DFT results

According to DFT (LDA), lanthanum iron oxide (LaFeO3) in P3m1, no. 156 (remark: doubtful: it includes the strain energy of another functional's geometry) has a ΔH_f of -2.22 eV atom⁻¹. As measured, LaFeO3 (Pnma) has a formation enthalpy of -1351 kJ/mol (compiled experimental thermochemistry).

According to DFT-PBEsol, MnFePt6 in P4/mmm (remark: doubtful: it includes the strain energy of another functional's geometry) has a ΔH_f of -0.25 eV atom⁻¹.

According to PET-OMat-S (machine-learned potential), TiHf2Si6 in C222, no. 21 has a ΔH_f of -0.45 eV atom⁻¹.

At the MACE-MPA-0 (machine-learned potential) level, Cd2Si2As3I3 in Cm (remark: doubtful: it includes the strain energy of another functional's geometry) shows a ΔH_f of -0.12 eV atom⁻¹.

At the DFT-PBE level, ordered MnSe0.5Te0.5 in R3m, no. 160 (remark: not the ground state; doubtful) shows a ΔH_f of -0.20 eV atom⁻¹.

According to SevenNet-l3i5 (machine-learned potential), Au3Bi2PS6 in P-3m1, no. 164 has a ΔH_f of 0.08 eV atom⁻¹.

At the DFT-PBE level, TiTaMo4 in Amm2, no. 38 shows a ΔH_f of -0.12 eV atom⁻¹.

According to PET-OMat-S (machine-learned potential), Al2AsSb in C222 has a ΔH_f of -0.30 eV atom⁻¹.

According to PBE+D3(BJ), ordered HfS1.5Se0.5 in P3m1, no. 156 has a ΔH_f of -1.60 eV atom⁻¹.

At the DFT-PBEsol level, a sheet of Re2VS4Se2 shows a ΔH_f of -0.62 eV atom⁻¹.

At the PET-OMAD-S (machine-learned potential) level, GeTe in P63/mmc shows a ΔH_f of -0.03 eV atom⁻¹. As measured, GeTe (R3m) has a formation enthalpy of -7.8 kcal/mol (298 K).

According to DFT-PBE, Hf2TiS3Se3 in P3m1, no. 156 (remark: doubtful: it includes the strain energy of another functional's geometry) has a ΔH_f of -1.34 eV atom⁻¹.